Calculated properties

Cu₇As (space group Fm3̄m, No. 225) | r²SCAN | DOS(EF) 0.27 per eV per atom
Lu₅Ir₄Si₁₀ (space group P4/mbm, No. 127), 193Ir nuclear gamma resonance (NGR) spectrum | r²SCAN | δIS (Ir, rel. to Ir metal) 0.60 mm/s
AlTeS₃ (space group P2₁/c, No. 14) | r2SCAN+rVV10 | [101]-direction electron mass 0.084 m0 | me* along b 7.3 m0 | [101̄]-direction electron mass 14 m0
La5Ir2Ag (space group I4/mcm) | r²SCAN | density 8.52 g/cm³
K₂SbB₃O₈ (space group P2₁/c, No. 14) | r²SCAN | electric field gradient Vzz at Sb -13.6 ×10²¹ V/m² | Sb quadrupolar asymmetry parameter ηQ 0.21 | Sb quadrupolar coupling magnitude 179 MHz | highest nuclear quadrupole resonance frequency of antimony 53.2 MHz
GdZnPO (space group R3̄m, No. 166) | r²SCAN | paramagnetic Curie–Weiss temperature -28 K [measured: Curie-Weiss temperature -12 K (give or take 1, from the magnetic susceptibility, on a single crystal)]
CuIr₂O₆ (space group P321, No. 150) | r2SCAN+U | mean Cu Bader volume 7.6 Å3 | mean Ir Bader volume 11.5 Å3 | mean O Bader volume 10.1 Å3
Li₃Ag₂SnBr₈ (space group R3m, No. 160) | r2SCAN+rVV10 | volume 27 Å³/atom
MnAmSe3 (space group Cmcm) | r²SCAN | nearest-neighbour bond length d(Mn–Se) 2.55 Å | nearest-neighbour bond length d(Am–Se) 2.96 Å
Ba3PdP4 (space group Immm) | r2SCAN+rVV10 | αs (opaque sample) 65 % | daylight transmission at 10 nm thickness 50 % | hyperbolic bandwidth 0.00 eV | absorptive part ε2 of the interband dielectric function averaged from 800 to 2500 nm 8.3
TaNbRh2 (space group P4/mmm) | r²SCAN | ΔHf -0.5 eV atom⁻¹
NaTlTiO₃ (space group C2/c, No. 15) | r2SCAN shifted to the HSE06 gap | photon energy at which the direct absorption coefficient reaches 1 μm⁻¹ 4.06 eV | calculated optical absorption onset relative to Eg 0.21 eV | photon energy at which the direct absorption coefficient reaches 10 μm⁻¹ 4.30 eV | direct optical absorption coefficient α at λ = 589 nm 0.00 per μm | theoretical maximum power conversion efficiency of a 0.5 μm thick solar cell from direct absorption 0.0 %
LaCeMo2O8 (space group I-4) | r2SCAN+U | energy above hull (E_hull) 45 meV/atom | density 5.90 g/cm³
Li₃NdSb₂ (space group P3̄m1, No. 164) | r²SCAN | electric field gradient Vzz at Sb 1.00 ×10²¹ V/m² | Sb quadrupolar asymmetry parameter ηQ 0.00 | Sb quadrupolar coupling magnitude 13.1 MHz | highest nuclear quadrupole resonance frequency of antimony 3.92 MHz
MgThNpO₆ (space group P3̄1c, No. 163) | r2SCAN+U | energy above hull (E_hull) 67 meV/atom | density 7.74 g/cm³
C₄H₅O₄NS (space group P1̄, No. 2) | r2SCAN+rVV10 | effective electron mass at 7° to the b* axis 1.6 m0 | effective mass of electrons at an angle of 11° to the crystallographic c axis 5.8 m0 | electron effective mass at 8° from the a axis 24 m0
Ti₈PdSi₂Sb₄ (space group I4̄2m, No. 121) | r²SCAN | volume 18 Å³/atom
NaCu₂CoF₆ (space group P1, No. 1) | r2SCAN+U | magnetization M 0.4 μB/atom
CuGeO₃ (space group Pbam, No. 55) | r²SCAN | nearest-neighbour bond length d(Ge–O) 1.74 Å | nearest-neighbour bond length d(Cu–O) 1.93 Å
RbAcPtO₃ (space group C2/m, No. 12) | r2SCAN+SOC | r2SCAN band gap with spin-orbit coupling 0.80 eV
V₂O₅ (space group Pbam, No. 55) | r²SCAN | ΔHf -2.4 eV atom⁻¹ [measured: V2O5 (Pmmn): formation enthalpy -373 kcal/mol (298 K)]
Na₄ZnAs₂ (space group R3̄m, No. 166) | r2SCAN+rVV10 | ΔE(VB1–VB2) 0.00 eV
MgIrSn (space group Pnma) | r²SCAN | electric field gradient Vzz at Mg 3.13 ×10²¹ V/m² | Mg quadrupolar asymmetry parameter ηQ 0.63 | Mg quadrupolar coupling magnitude 15.1 MHz | highest nuclear quadrupole resonance frequency of magnesium 4.23 MHz | electric field gradient Vzz at Sn 24.8 ×10²¹ V/m² | Sn quadrupolar asymmetry parameter ηQ 0.61
Ti₂AuAl (space group P4/mmm, No. 123) | r²SCAN | mean combined spin moment of each Ti atom and the polarization it induces 0.92 μB
ScHfNi₂Sb₂ (space group I4̄2d, No. 122) | r²SCAN | total DOS at the Fermi energy calculated with SOC 0.38 per eV per atom
BaSrPd (space group P3m1, No. 156) | r2SCAN+rVV10 | real part of the dielectric function at 633 nm -1.8 | optical dielectric constant (imaginary part, 633 nm) 8.7
Sr2Co4GaSi3 (space group P4mm) | r²SCAN | shear modulus of elasticity 60.7 GPa | tensile modulus 145 GPa | Poisson's ratio 0.19 | density 5.57 g/cm³ | bulk modulus under hydrostatic loading 70.7 GPa | universal anisotropy index A^U 1.1
Bi₅CoFe₄O₁₅ (space group P1, No. 1) | r2SCAN+U shifted to the HSE06 gap | photon energy at which the direct absorption coefficient reaches 1 μm⁻¹ 3.32 eV | calculated optical absorption onset relative to Eg 0.21 eV | photon energy at which the direct absorption coefficient reaches 10 μm⁻¹ 3.44 eV | direct optical absorption coefficient α at λ = 589 nm 0.00 per μm | theoretical maximum power conversion efficiency of a 0.5 μm thick solar cell from direct absorption 2.2 %
KSrAs (space group Pnma, No. 62) | r2SCAN+rVV10 | energy above hull (E_hull) 0.0 meV/atom | cohesive energy 2.99 eV atom⁻¹ | density 3.35 g/cm³
ScHf₂ (space group C2/c, No. 15) | r²SCAN | interband part of Im ε(ω) at a photon energy of 3 eV 17 | interband part of Im ε(ω) at a photon energy of 5 eV 6.0
La₂ScPt₄Si₃ (space group P4̄m2, No. 115) | r²SCAN | La 5d PDOS at EF (states/eV/La atom) 1.05 | La 4f PDOS at EF (states/eV/La atom) 0.11 | Sc 3d PDOS at EF (states/eV/Sc atom) 1.22 | Pt 5d PDOS at EF (states/eV/Pt atom) 0.36 | Si 3p PDOS at EF (states/eV/Si atom) 0.48
NiSe₃O₉ (space group Cc, No. 9) | r2SCAN+U | K/G 2.08 | longitudinal speed of sound 3.96 km/s | vt 2.14 km/s | Debye-averaged speed of sound 2.39 km/s | ΘD 293 K | minimum phonon thermal conductivity 0.78 W/(m·K)